DFT results

Within HSE06, the (111) surface of cubic Na2PdH6 (space group Fm-3m) (8.3 Å thick film) is found to have a calculated smallest direct gap of 4.461 eV.

tetragonal Li3NbO4 (space group I4/mmm) was studied in HISS+SOC, where its calculated smallest direct gap equals 3.512 eV.

The (10-10) surface of trigonal Cd6Se5Te (space group P31m) (6.5 Å thick film) was studied in HSE06, where its calculated smallest direct gap equals 2.588 eV.

monoclinic GeSi2O6 (space group C2/c) was studied in HISS, where its calculated smallest direct gap equals 7.863 eV.

The (11-20) surface of B4P3As (space group P3m1) (6.5 Å film) was studied in HSE06, where its calculated smallest direct gap equals 2.226 eV.

A freestanding sheet of monoclinic Hf2Pt3S7Se3 (space group Cm) (2 monolayers) was studied in HSEsol+SOC, where its calculated smallest direct gap equals 1.374 eV.

In experiments on Bi0.5Y0.5VO4 (alloy, I41/amd), the band gap is 2.7 eV (diffuse reflectance onset). tetragonal YBiV2O8 (space group I-4m2) was studied in HSE06, where its calculated smallest direct gap equals 4.511 eV.

Within PBEsol, the (11-20) surface of trigonal ordered In0.75Al0.25As (space group P3m1) (4.2 Å thick film) is found to have a calculated smallest direct gap of 1.824 eV.

The (001) surface of wolframite InTaO4 (10.3 Å thick film) was studied in LDA, where its calculated smallest direct gap equals 2.680 eV.

Within HSE06, the (010) surface of monoclinic CsAsH2 (space group Cm) (14.8 Å thick film) is found to have a calculated smallest direct gap of 2.608 eV.

Within HSE06, tetragonal ordered In0.2Ga0.8P0.4As0.6 (space group I-4m2) is found to have a calculated smallest direct gap of 1.433 eV.

The (010) surface of BiInSe3 (space group Pnma) (6.1 Å film) was studied in HSE06, where its calculated smallest direct gap equals 2.258 eV.

The (010) surface of monoclinic K2PbSn2Se4 (space group C2/m) (8.3 Å thick film) was studied in HSE06, where its calculated smallest direct gap equals 2.004 eV.

Within HSE06, the (100) surface of tetragonal ordered MgSn0.5Si0.5As2 (space group I-4) (15.0 Å thick film) is found to have a calculated smallest direct gap of 1.596 eV.

Within r2SCAN, the (110) surface of cubic FrTlCl3 (space group Fm-3m) (15.6 Å thick film) is found to have a calculated smallest direct gap of 1.601 eV.

Within HSE06, tetragonal MgCN2 (space group I-42d) is found to have a calculated smallest direct gap of 5.678 eV.